Calculated properties

DFT-r2SCAN run on FePtGe2 (P2_1), +2.4% (001) biaxial strain, out-of-plane dimension fixed finished: largest spin moment on one atom = 2.487 μB
DFT-PBE run on MnCrTi2O6 (R3) (remark: not the ground state) finished: largest spin moment on one atom = 4.134 μB
DFT-r2SCAN run on Cs3MnO3 (P2_1/c) finished: largest spin moment on one atom = 3.550 μB
DFT-HSE06 run on Sb2Sr2CaFe2O8 (I4/mmm) finished: largest spin moment on one atom = 3.406 μB
DFT-PBE run on MnNiCl2Br2 (C2/m) finished: largest spin moment on one atom = 4.317 μB
DFT-r2SCAN run on CaMn2Al2O7 (C2/c) finished: largest spin moment on one atom = 3.710 μB
DFT-PBEsol run on MnCdCl4, sheet finished: largest spin moment on one atom = 4.430 μB
DFT-r2SCAN run on SrZnVF7 (C2) finished: largest spin moment on one atom = 1.860 μB
PBE+U run on Na2Ti3CrO9 (C2/m) finished: largest spin moment on one atom = 2.150 μB
DFT-HSE06 run on gadolinium arsenide (Fm-3m) finished: largest spin moment on one atom = 6.886 μB
PBE+U run on Cs2In2Fe2O7 (P-31m) finished: largest spin moment on one atom = 4.300 μB
DFT-PBEsol run on Heusler MnCo2Sb (Fm-3m) finished: largest spin moment on one atom = 3.401 μB, Poisson's ratio (Hill average) = 0.316, longitudinal speed of sound in a polycrystal = 5.469 km/s, transverse speed of sound in a polycrystal = 2.837 km/s, elastic Debye temperature = 401.8 K
DFT-r2SCAN run on HgV2P4O14 (P-1) finished: largest spin moment on one atom = 1.839 μB
DFT-PBEsol run on chromium(II) oxide (P4_2/mmc) finished: largest spin moment on one atom = 3.019 μB
DFT-r2SCAN run on Ba2CoAlO5 (Imma) finished: largest spin moment on one atom = 2.700 μB
RPBE run on copper selenate (Cmcm) finished: largest spin moment on one atom = 0.589 μB; vs observed: CuSeO4 (Pnma): ordered moment 0.9 μB (for Cu, 7.2 K)
PBE+U run on Rb2K2Co3O6 (C2/m) finished: largest spin moment on one atom = 1.740 μB
DFT-r2SCAN run on LiAlVO4 (Imma) finished: largest spin moment on one atom = 0.940 μB
PW91 run on double perovskite Ba2LiOsO6 (remark: doubtful: the smearing may have much effect on the result) finished: largest spin moment on one atom = 0.001 μB
PBE+U run on ZnMnF5 (C2/c) finished: largest spin moment on one atom = 3.830 μB
DFT-PBE run on Zr10V3Si (P6_3/mmc) finished: largest spin moment on one atom = 0.000 μB
PBE+U run on Sr3RuMnO7 (I4mm) finished: largest spin moment on one atom = 3.470 μB
PBE+U run on Cs2VF5 (Cmcm) finished: largest spin moment on one atom = 1.890 μB
DFT-PBE run on lanthanum gadolinium oxide (P3m1) finished: largest spin moment on one atom = 6.905 μB
rVV10 run on manganese(II) chloride (C2/m) finished: largest spin moment on one atom = 4.340 μB
LAK run on double perovskite strontium copper tungstate finished: largest spin moment on one atom = 0.717 μB; vs observed: ordered moment 0.57 μB (for Cu, at 3 K, by neutron diffraction, on a powder)
DFT-r2SCAN run on CsFeAlF6 (Imma) finished: largest spin moment on one atom = 3.700 μB
PBE+U run on Cs2KCrO3 (P2_13) finished: largest spin moment on one atom = 2.850 μB
LAK run on manganese orthotellurate (R-3) (remark: not the ground state) finished: largest spin moment on one atom = 4.536 μB
DFT-PBE run on NbW3CrN5 (P3m1), -1.5% (0001) biaxial strain, out-of-plane dimension fixed (remark: doubtful) finished: largest spin moment on one atom = 0.488 μB
DFT-PBE run on DyBi2O4Br (P4/mmm), on the lattice of DyBi2O4Cl finished: largest spin moment on one atom = 4.829 μB
DFT-r2SCAN run on Li2MnSi2O6 (C2/c) finished: largest spin moment on one atom = 4.520 μB